Sc2AgSi2 (space group P4/mbm) by PBEsol => rigidity modulus 70 GPa, elastic modulus 172 GPa
Ti6Al2C (space group P-3m1) by r2SCAN => rigidity modulus 76 GPa, elastic modulus 191 GPa
Mn5O8 (space group C2/m) by r2SCAN => rigidity modulus 59 GPa, elastic modulus 158 GPa
Nb4AlC3 MAX phase by r2SCAN => rigidity modulus 154 GPa, elastic modulus 376 GPa [experiment: shear modulus = 127 GPa, Young's modulus = 306 GPa]
Hg2SnGeAs4 (space group I-4) by r²SCAN+rVV10 => rigidity modulus 28 GPa, elastic modulus 72 GPa
TlIn3 (space group P4/mmm) by r2SCAN => rigidity modulus 4 GPa, elastic modulus 12 GPa
Ge5Te6 (space group R-3m) by r²SCAN+rVV10 => rigidity modulus 10 GPa, elastic modulus 29 GPa
ordered W0.75Mo0.25S2 (space group P-6m2) by r²SCAN+rVV10 => rigidity modulus 42 GPa, elastic modulus 103 GPa
LaPtAg (space group Cmcm) by r2SCAN => rigidity modulus 24 GPa, elastic modulus 66 GPa
TaCoSi (space group Pnma) by r2SCAN => rigidity modulus 150 GPa, elastic modulus 377 GPa
Sc4Ni3Al16 (space group P4/mmm) by r2SCAN => rigidity modulus 69 GPa, elastic modulus 169 GPa
AgInSeS (space group Cc) by r²SCAN+rVV10 => rigidity modulus 13 GPa, elastic modulus 36 GPa
Fe3Al (space group I4/mmm) by r2SCAN => rigidity modulus 50 GPa, elastic modulus 135 GPa [experiment: Fe3Al (DO3, Fm-3m): Young's modulus = 140 GPa (nominal Fe3Al, alloy listed with about 2.5 wt% Cr and 1 wt% Nb)]
AgMgGaTe3 (space group Cc) by r2SCAN => rigidity modulus 15 GPa, elastic modulus 41 GPa
Cr2(PO4)(P2O7) (space group C2/c) by r²SCAN+U => rigidity modulus 56 GPa, elastic modulus 139 GPa
CaMg30FeO32 (space group P4/mmm) by r²SCAN+U => rigidity modulus 128 GPa, elastic modulus 305 GPa